DFT results

HSE06 gives orthorhombic In₂Al₂N₂PAs (#25) (+2% biaxial strain in the (100) plane) (remark: without LO-TO splitting) a highest-frequency Γ mode without LO–TO splitting of 524 cm^-1.

MACE-MPA-0 (machine-learned potential) predicts that In2Au2Sn (P-3m1) has an elastic stiffness constant C44 of 8.07 GPa, a Voigt-Reuss-Hill Poisson ratio ν_VRH of 0.428, a polycrystalline longitudinal sound velocity of 2.341 km s⁻¹, an aggregate shear-wave velocity VS of 0.828 km s⁻¹ and a ΘD (elastic) of 96.25 K.

r²SCAN predicts that monoclinic Al₂MgBa₂As₄ (#12) has a calculated density of 4.676 g cm⁻³, an average nearest-neighbour interatomic distance of 2.679 Å, an a of 15.89 Å, a unit cell dimension b of 4.059 Å, a lattice parameter c of 7.592 Å and a conventional unit-cell parameter β of 108.8 degrees.

SOGGA predicts that orthorhombic Ni₆ZnTi (#65) (on the lattice of ZrTiNi6) has a N(E) within ~0.2 eV of EF of 1.325 states/eV per atom, an electron spin polarization in an energy window around EF of -26.19 % and a highest spin magnetic moment among all atomic sites of 0.183 Bohr magnetons.

GGA-PBEsol predicts that tetragonal Ca₂P (#141) has a N(E) within ~0.2 eV of EF of 0.939 states/eV per atom, an intraband plasma frequency ωp (isotropic average) of 1.535 eV, a free-carrier plasma energy in the ab plane of 1.486 eV, an ωp ∥ c of 1.630 eV, a ρ × λ (directional average) of 30.68 10⁻¹⁶ Ω m² and a bulk resistivity × MFP, basal plane of 29.62 10⁻¹⁶ Ω m².

PET-OMAD-S (machine-learned potential) predicts that tetragonal In₂AuAsTe₂ (#119) has an isotropic shear modulus μ (Hill approximation) of 16.37 GPa, a polycrystalline Young's modulus (Hill) of 44.30 GPa, an elastic stiffness constant C11 of 74.30 GPa, an elastic stiffness constant C12 of 32.07 GPa, an elastic stiffness constant C13 of 43.85 GPa and an elastic stiffness constant C33 of 65.19 GPa.

HSE06 gives elpasolite YLiCs₂Cl₆ (#225) a calculated lowest direct bandgap of 6.424 eV. Measurements on it find a band gap of 7.5 eV (estimate from optical spectroscopy).

RS-DDH predicts that rhombohedral Ag₆SrF₈ (#148) has a calculated lowest direct bandgap of 3.463 eV.

r²SCAN predicts that sphalerite-type CdTe (+3% shear strain between [001] and [110]) has a calculated energy band gap of 1.08 eV. As measured, CdTe (F-43m) has a band gap of 1.4 eV (p-type electrode).

HSE06 predicts that SrLaAg2Ga2 (P-3m1) (-1.2% uniaxial strain along [11-20]) (remark: doubtful: it relaxed to a cell whose proportions differ from the given one's by over 8%) has a calculated energy band gap of 0.00 eV.

LDA gives ScRhSe (F-43m) an enthalpy of formation of -1.11 eV atom⁻¹.

GGA-PBEsol gives trigonal Sn₄Si₃C (#156) (+0.75% biaxial strain in the (0001) plane) a lowest optical phonon frequency at Γ (imaginary shown as negative) of 42.17 cm^-1.